At the MACE-MPA-0 (machine-learned potential) level, LaRh2InSb in I4mm (remark: without LO-TO splitting) shows a highest zone-center phonon frequency of 192 cm-1. At the PET-OMat-S (machine-learned potential) level, Nb₂ZrC in P6₃/mmc (remark: without LO-TO splitting) shows a highest zone-center phonon frequency of 587 cm-1. At the optB88-vdW level, MoAl3 in I4/mmm (remark: without LO-TO splitting) shows a highest zone-center phonon frequency of 359 cm-1. At the LAK level, rock-salt NbC (+2.25% biaxial strain in the (001) plane) (remark: without LO-TO splitting) shows a highest zone-center phonon frequency of 505 cm-1. In the lab, unstrained NbC (Fm-3m) shows a zone-centre TO phonon of 17 THz (zone-centre optical mode, TO and LO not distinguished). At the Vashishta (force field) level, coesite (SiO₂) (-3% biaxial strain in the (001) plane) (remark: without LO-TO splitting) shows a highest zone-center phonon frequency of 603 cm-1. Measurements on unstrained SiO2 (P42/mnm) find a highest zone-centre phonon of 966.2 cm⁻¹ (Raman). According to DFT (LDA), Al3PAsBi in Imm2 (remark: without LO-TO splitting) has a highest zone-center phonon frequency of 401 cm-1. According to revPBE+D3, zinc-blende GaN (remark: without LO-TO splitting) has a highest zone-center phonon frequency of 576 cm-1. Measurements on GaN (F-43m) find a highest zone-centre phonon of 552 cm⁻¹. At the SevenNet-l3i5 (machine-learned potential) level, Pt₂Pd₂GeSi in Pmmm (remark: without LO-TO splitting) shows a highest zone-center phonon frequency of 339 cm-1. According to MACE-MPA-0 (machine-learned potential), Y₂Sc₂AlN₅ in R3m (remark: without LO-TO splitting) has a highest zone-center phonon frequency of 632 cm-1. According to PET-OMAD-S+D3(BJ) (machine-learned potential), InGa3Te4 in P3m1 (remark: without LO-TO splitting) has a highest zone-center phonon frequency of 283 cm-1. According to rVV10, FeSe in P4/nmm (on the lattice of FeTe) (remark: without LO-TO splitting) has a highest zone-center phonon frequency of 322 cm-1. At the DFT-PBEsol level, alpha-Rh₂O₃ (+2% biaxial strain in the (0001) plane) (remark: without LO-TO splitting) shows a highest zone-center phonon frequency of 609 cm-1. At the revPBE level, TiTaC₂ in P4/mmm (remark: without LO-TO splitting) shows a highest zone-center phonon frequency of 618 cm-1. According to DFT-PBE, rock-salt CsCl (remark: without LO-TO splitting) has a highest zone-center phonon frequency of 88 cm-1. In experiments on CsCl (Pm-3m), the highest zone-centre phonon is 101 cm⁻¹ (film, far-infrared transmission). At the PET-MAD-S 1.6 (machine-learned potential) level, SrBPF₁₀ in P6̄2m (remark: without LO-TO splitting) shows a highest zone-center phonon frequency of 1111 cm-1. At the PET-OMAD-S (machine-learned potential) level, a two-dimensional (2D) nanosheet of HfS₂ (on the lattice of PtS2) (remark: without LO-TO splitting) shows a highest zone-center phonon frequency of 326 cm-1.